* B20 NiSi, neutral Ni vacancy, in the silicon-rich limit, using a cell of 32 atoms: LDA (remark: doubtful: it includes the strain energy of another functional's geometry) formation energy 0.39 eV
* CoNiSi4 (Pmmn), (100) surface, 3.8 Å film: LDA (remark: doubtful: it includes the strain energy of another functional's geometry) surface energy 1.97 J/m2
* orthorhombic Ta<sub>2</sub>O<sub>5</sub>(010) surface (Pmmn, no. 59), d<sub>slab</sub> = 13.0 Å: HSE06@PBE calculated smallest direct gap 3.874 eV; vs experiment: bulk Ta2O5 (Amm2): band gap 4.0 eV (powder, diffuse reflectance)
* ordered AlSe<sub>0.5</sub>S<sub>0.5</sub>, neutral Al vacancy (next to 1 Al and 3 S) in a sheet, supercell size: 36 atoms: HSE03 calculated widest gap near the Fermi level 1.864 eV, calculated gap between filled and empty levels 0.272 eV, net spin moment of the cell 1 μB, largest spin moment on one atom 0.081 μB